According to r²SCAN, AgBiF4 [I41/amd] (+2.4% biaxial strain in the (001) plane) has a cell volume per atom of 16 A^3/atom.
According to r²SCANh, GaB2P3 [P3m1] (+1.6% biaxial strain in the (0001) plane) has a cell volume per atom of 15 A^3/atom.
According to PBEsol+D3(BJ), Cs5AgCl4 [I4/mmm] (+1.6% uniaxial strain along [001]) has a cell volume per atom of 41 A^3/atom.
At the r²SCAN level, 6H-ZnS (at 3 GPa) shows a cell volume per atom of 19 A^3/atom. As measured, ZnS (4-layer polytype, P63mc) at ambient pressure has a volume of 19.81 Å³/atom (diffraction).
According to PBEsol, SiSn [Cm] has a cell volume per atom of 27 A^3/atom.
According to LDA, CaSc3N [Pm-3m] has a cell volume per atom of 19 A^3/atom.
According to LDA, Ti2PdAg [Fm-3m] (remark: doubtful) has a cell volume per atom of 16 A^3/atom.
At the PBEsol level, Zn3V2O8 [P-1] (at 15 GPa) shows a cell volume per atom of 10 A^3/atom.
At the SevenNet-0 (machine-learned potential) level, Zn3CoN [P4/mmm] (+2% uniaxial strain along [001]) shows a cell volume per atom of 12 A^3/atom.
At the r²SCAN+SOC level, W3RuCN [C2] shows a cell volume per atom of 12 A^3/atom.
According to PBEsol, Nb10GaGe [C2/m] has a cell volume per atom of 17 A^3/atom.
At the EAM (force field) level, L11 PtCu [R-3m] shows a cell volume per atom of 13 A^3/atom.
At the LDA level, PdSe [P42/mmc] (at 1.5 GPa) shows a cell volume per atom of 20 A^3/atom. In the lab, PdSe (P42/mbc) at ambient pressure shows a volume of 19.50 Å³/atom (153 K, diffraction).
At the r²SCAN level, CrCoNi3 [Cm] shows a cell volume per atom of 11 A^3/atom.
At the PET-OMAD-S (machine-learned potential) level, Sr2Al2Si2P3N3 [P1] shows a cell volume per atom of 17 A^3/atom.
According to HISS+SOC, FrK3Cl4 [Cmmm] has a cell volume per atom of 35 A^3/atom.